TiNbCN (P3m1); PET-OMat-S (machine-learned potential); arithmetic mean of the Voigt and Reuss shear moduli: 108.7 GPa; VRH Young's modulus: 284.9 GPa; second-order elastic constant C11: 444.8 GPa; second-order elastic constant C12: 153.1 GPa; second-order elastic constant C13: 106.2 GPa; second-order elastic constant C33: 648.6 GPa; vs measured: TiNbCN (alloy, Fm-3m): Young's modulus 460 GPa (sound velocity)
GaTe (R3m), sheet, 1 layer; PBE+D3(BJ); mean nearest-neighbour (NN) spacing: 2.565 Å; thickness excluding van der Waals radii: 5.021 Å; a-axis lattice constant: 4.074 Å
3R-MoS2 (R3m), sheet, 4 layers; MACE-MPA-0+D3(BJ) (machine-learned potential); cleavage energy E_cl: 0.63 J/m^2
SnGe (Imm2), (010) surface, 6.6 Å film, hydrogen-capped; PBE; surface energy referenced to the bulk and molecular H₂: 0.397 J/m^2
SnPtS3Se (Pm), sheet, 2 layers; PBE+D3(BJ); direction-averaged hole mass m_h (harmonic mean): 0.767 m₀
GeBi2Te4 (R-3m), sheet, 1 layer; rev-vdW-DF2; CBM depth below vacuum: 4.36 eV
CdTe, (101̄0)-cut slab, about 12 Å thick; PBE0@PBE; CBM depth below vacuum: 3.63 eV
Th2N2Se (I4/mmm), neutral Th vacancy, 25-atom cell; PBEsol (remark: doubtful: the moment doesn't fit the electron count, so bands are partly filled on this k-mesh); total spin magnetic moment of the cell: 3.388 μ_B; maximum site-projected spin moment: 0.395 μ_B
W₂NbCN₂ (#5); PBEsol; a-axis lattice constant: 6.354 Å; lattice constant b: 5.019 Å; cell parameter along the c axis: 4.063 Å; ρ: 13.43 g/cc; mean nearest-neighbour (NN) spacing: 2.183 Å; cell angle beta (conventional cell): 107.3 °
Al₂NiRu (110) (#123), 10.5 Å film; PBE; surface formation energy: 1.96 J/m^2
AlInCu (110) (#69), 8.8 Å film; PBEsol; workfunction: 4.03 eV
ZrP₂ (010) (#62), 5.2 Å film; LDA; electronic density of states near the Fermi level (within about 0.2 eV): 0.243 states/eV per atom
OsRu₃GeSn₃ (#1); PBE; volume: 17.4 Å³ per atom
ordered Al₀.₇₅Ga₀.₂₅P (#215); HSE06@PBE; calculated VBM–CBM gap: 2.35 eV
AgSbBr4 (P2/m), sheet, 3 layers; LDA; ionization energy: 6.24 eV
WHfN₂ (#187); LDA; electronic density of states near the Fermi level (within about 0.2 eV): 0.190 states/eV per atom; Fermi-surface average of v_F: 2.772 10⁵ m/s